Computed values

HgNb$_3$ (space group Pm$\bar{3}$n); r2SCAN; V/N: 18.4 Å³/atom
Ni$_{23}$Mg$_6$ (space group Fm$\bar{3}$m); r2SCAN; calculated band gap: 0.00 eV
PdCuK$_2$F$_6$ (space group I4/mmm); r2SCAN; maximum spin polarization of the current over all directions: 0.0 %; max. AM spin splitting: 0.00 eV; avg. altermagnetic splitting ΔE$_{avg}$: 0.000 eV
PdCs$_2$Br$_4$ (space group P4$_2$/mnm); r2SCAN+rVV10 (remark: the crystal is unstable); reaction energy for loss of bromine as a solid: 0.64 eV per Br atom
SrPa2O6 (space group C2/c), pH: 7; a Pourbaix diagram (r2SCAN, with tabulated energies of ions and oxides); Pourbaix decomposition energy at pH 7 and 1.23 V: 0.00 eV/atom; fraction of atoms, not counting oxygen and hydrogen, that pass into solution or the gas phase at pH 7 and a potential of 1.23 V: 0.0 %; PBR based on oxygen-containing solid products (pH 7, 1.23 V): 0.0
TaNaK$_2$Se$_6$ (space group P$\bar{4}$2m); r2SCAN; magnetization M: 0.00 μ_B/atom
LiTlCdCl4 (space group Cmc21); r2SCAN; calculated smallest direct gap: 4.16 eV
AlRhLi$_2$ (space group F$\bar{4}$3m); r2SCAN; magnetization M: 0.00 μ_B/atom
Mo$_3$W$_3$K$_2$Se$_6$ (space group P31m); r2SCAN+rVV10; magnetization M: 0.00 μ_B/atom
fluoborite (Mg$_3$BO$_3$F$_3$); r2SCAN+rVV10; magnetization M: 0.00 μ_B/atom
half-Heusler NiYSb; PBE; magnetization M: 0.00 μ_B/atom
Rh$_3$La$_2$Ge$_5$ (space group Ibam), compare: mixture; LDA against the same mixture; LDA energy relative to the mixture of competing phases: -14 meV per atom
NaTlS2 (space group R-3m); r2SCAN; D$_{calc}$: 5.44 g/cm^3; decomposition energy (negative if stable): 6 meV per atom; atomization energy per atom: 2.95 eV/atom
Rh$_2$LaAs$_2$ (space group I4/mmm); r2SCAN; magnetization M: 0.00 μ_B/atom
AlZnY (space group Cmcm); r2SCAN; E$_{form}$: -0.47 eV/atom
RbCu2F5 (space group C2/c); r2SCAN; largest local moment: 0.74 μ_B; magnetic polarization J: 0.00 T; energetic preference for ferromagnetism over the lowest-lying alternative ordering: -45 meV per magnetic atom
FeCl$_3$ (space group P$\bar{6}$2c); r2SCAN+rVV10; V/N: 21.9 Å³/atom; vs experiment: FeCl3 (R-3): volume = 23.04 Å³/atom (diffraction)
Ir$_2$CoFe (space group P2/m); r2SCAN; largest local moment: 3.13 μ_B; magnetic polarization J: 0.00 T; magnitude of the spin polarisation P at the Fermi energy: 0.0 %; energetic preference for ferromagnetism over the lowest-lying alternative ordering: -60 meV per magnetic atom
CdFeF4 (space group I4/mcm), start: HSE06; spin-polarised G0W0 from HSE06 (with PBE+U's spin-orbit coupling added); E$_g$ (HSE06+G0W0+SOC): 4.24 eV; CBM spin splitting (G0W0+SOC, HSE06 starting point): 0.00 eV; E(lowest empty d) − E$_{CBM}$ (G₀W₀/HSE06 + SOC): 1.87 eV
AlV$_4$GeC$_2$ (space group P$\bar{6}$m2); r2SCAN; E$_{form}$: -0.56 eV/atom
HfAuGa (space group F-43m); r2SCAN; V/N: 20.1 Å³/atom
Hg$_3$Ag$_2$S$_4$ (space group Pban); r2SCAN+rVV10; V/N: 25.4 Å³/atom
Y3Al2C3N (space group R3m); PBEsol; E$_{form}$: -0.69 eV/atom
Ga5As3Te3 (space group Pmm2); r2SCAN+rVV10; D$_{calc}$: 5.52 g/cm^3; decomposition energy (negative if stable): 17 meV per atom; atomization energy per atom: 3.29 eV/atom